{"formula": "Mo4C3", "sg": "P-6m2", "xc": "LDA", "inverse absorption coefficient α⁻¹ at 30.4 nm from time-dependent density functional theory [nm]": 8.1, "inverse absorption coefficient α⁻¹ at 58.4 nm from time-dependent density functional theory [nm]": 5.8, "R(30.4 nm) from TDDFT [%]": 2.19, "R(58.4 nm) from TDDFT [%]": 28.3}
{"formula": "Ba2KSbO", "sg": "P4/mmm", "xc": "r²SCAN+rVV10", "highest hole effective mass in any crystal direction [m_0]": 0.39, "vertical energy spacing from the valence band edge to the next band below [eV]": 0.00, "closest approach in energy of the next band to the lowest conduction band in the vicinity of the CBM [eV]": 0.70, "minimum VB1–VB2 splitting over states near the VBM [eV]": 0.00, "splitting between the spin-up and spin-down conduction band minima [eV]": 0.00, "magnitude of the exchange splitting of the valence band edge [eV]": 0.00}
{"formula": "Na4InBr5", "sg": "I4/mmm", "xc": "perturbation theory for the dielectric response (r²SCAN)", "high-frequency dielectric constant ε∞ used in the polaron model": 3.76}
{"formula": "Sm3CuGeS7", "sg": "P63", "xc": "r2SCAN", "hydrostatic piezoelectric coefficient dh [pC/N]": 5.5, "algebraically smallest principal piezoelectric strain constant under a polar-axis field [pC/N]": -11.2, "highest piezoelectric charge constant in shear [pC/N]": 31.3, "largest squared coupling factor of the thickness-shear mode [%]": 13.2}
{"formula": "TlBiTe2", "sg": "R-3m", "xc": "HSE06", "theoretical energy band gap [eV]": 0.67}
{"formula": "ZrOSe", "sg": "P4/nmm", "xc": "r2SCAN", "density [g/cc]": 6.86, "energy relative to competing phases [meV atom⁻¹]": 58, "cohesive energy Ec [eV per atom]": 6.29}
{"formula": "BaPb3Cl8", "sg": "I4/mmm", "xc": "r²SCAN+rVV10", "theoretical energy band gap [eV]": 3.67}
{"formula": "KPt5C11N11", "sg": "P1", "xc": "r2SCAN", "density [g/cc]": 4.18, "energy relative to competing phases [meV atom⁻¹]": 178, "cohesive energy Ec [eV per atom]": 5.80}
{"formula": "Sn2BF7", "sg": "P3m1", "xc": "r2SCAN", "volume [Å³/atom]": 17.5, "measured": "Sn2BF7 (P21/c): volume 16.80 Å³/atom (diffraction)"}
{"formula": "La2PI", "sg": "R-3m", "xc": "PBEsol", "logarithmic average phonon frequency ω_log [meV]": 10.8, "λep⟨(ħω)²⟩ [meV²]": 56}
{"formula": "strontium copper silicide SrCuSi3", "sg": "I4mm", "xc": "PBEsol", "logarithmic average phonon frequency ω_log [meV]": 21.3, "λep⟨(ħω)²⟩ [meV²]": 239}
{"formula": "potassium protactinium oxide KPaO3", "sg": "Pnma", "xc": "r²SCAN+rVV10", "lowest optical phonon frequency [cm^-1]": 34, "top of the phonon spectrum at Γ with the LO–TO correction applied [cm^-1]": 826, "in-phase vibration frequency of K and its periodic replicas [cm^-1]": 129}
{"formula": "palladium mercury phosphide Pd5HgP", "sg": "P4/mmm", "xc": "PBEsol", "density [g/cc]": 11.87, "electronic DOS g(EF) [per eV per atom]": 0.37}
{"formula": "CrSe", "sg": "P4/nmm", "xc": "r²SCAN+rVV10", "magnetic moment per atom [μB/atom]": 0.00}
{"formula": "wurtzite InAs", "sg": "P63mc", "xc": "r²SCAN+rVV10, averaged at 300 K", "average hole effective mass [m_0]": 0.64, "measured": "InAs (F-43m): hole mass 0.41 m_e (mean value)"}
{"formula": "yttrium cobalt silicide YCo2Si2", "sg": "I4/mmm", "xc": "r2SCAN", "volume [Å³/atom]": 14.4}
{"formula": "lithium strontium copper arsenide Li2SrCu2As2", "sg": "R-3m", "xc": "r2SCAN", "r2SCAN resistivity of a square wire of width 8 nm at 300 K [μΩ-cm]": 118.2}
{"formula": "Rb2O2", "sg": "Immm", "xc": "r²SCAN+rVV10 with independent particles and HSE06's gap", "independent-particle electronic dielectric constant": 2.62, "Abbe coefficient": 33.1, "polarization anisotropy of the absorption onset [eV]": 0.58, "abs. coeff. (589 nm) [per μm]": 0.00}
{"formula": "sodium platinum fluoride Na2PtF6", "sg": "P321", "xc": "r2SCAN", "enthalpy of formation [eV per atom]": -2.31}
{"formula": "Sc-Mg compound ScMg2", "sg": "I4/mmm", "xc": "PBEsol with the coupling to phonons", "Sommerfeld constant γ [mJ/(mol K²)]": 9.35}
{"formula": "La2C2H", "sg": "C2/c", "xc": "r2SCAN", "enthalpy of formation [eV per atom]": -0.47}
{"formula": "Cd3PCl3", "sg": "P-3m1", "xc": "HSE06", "theoretical energy band gap [eV]": 2.91, "measured": "Cd3PCl3 (phase not stated): optical gap 2.7 eV (UV-visible absorption)"}
{"formula": "RbInAl2Te5", "sg": "Cm", "xc": "r²SCAN+rVV10", "magnetic moment per atom [μB/atom]": 0.00}
{"formula": "SrLaAlO4", "sg": "I4mm", "xc": "r2SCAN", "hydrostatic piezoelectric coefficient dh [pC/N]": 2.3, "algebraically smallest principal piezoelectric strain constant under a polar-axis field [pC/N]": -3.3, "highest piezoelectric charge constant in shear [pC/N]": 10.1, "largest squared coupling factor of the thickness-shear mode [%]": 4.1}
{"formula": "PdCl3", "sg": "Immm", "xc": "r²SCAN+rVV10", "energy width ΔE of the transparent range above the lowest plasmon resonance [eV]": 2.64, "width of the spectral range with hyperbolic behavior [eV]": 1.65, "C*": 8, "L*": 72, "redness (a*)": 6, "CIE 1976 colour parameter b*": 4}
{"formula": "β-Ag2Te", "xc": "r²SCAN+rVV10", "enthalpy of formation [eV per atom]": -0.08, "measured": "formation enthalpy -36 kJ/mol (298.15 K)"}
{"formula": "Mg2Pt3O8", "sg": "P63mc", "xc": "r2SCAN", "density [g/cc]": 8.56, "energy relative to competing phases [meV atom⁻¹]": 25, "cohesive energy Ec [eV per atom]": 4.67}
{"formula": "NbBaSbO6", "sg": "Pc", "xc": "r2SCAN", "density [g/cc]": 6.01, "energy relative to competing phases [meV atom⁻¹]": 44, "cohesive energy Ec [eV per atom]": 5.67}
{"formula": "ReAsTe", "sg": "Pmn21", "xc": "r2SCAN", "volume [Å³/atom]": 20.1}
{"formula": "cesium manganese tin chloride Cs2MnSnCl6", "sg": "P4/mbm", "xc": "r²SCAN+rVV10", "highest magnetic moment on any atom [μB]": 4.39, "saturation magnetisation μ_0M_s [T]": 0.00, "energy by which FM order is favored over the best competing order [meV per magnetic atom]": -34}
{"formula": "potassium yttrium beryllium selenide KYBeSe3", "sg": "Cmcm", "xc": "HSE06", "theoretical energy band gap [eV]": 2.90}
{"formula": "Na-Tl-Bi compound NaTlBi2", "sg": "I4/mmm", "xc": "r²SCAN+rVV10", "volume [Å³/atom]": 29.5}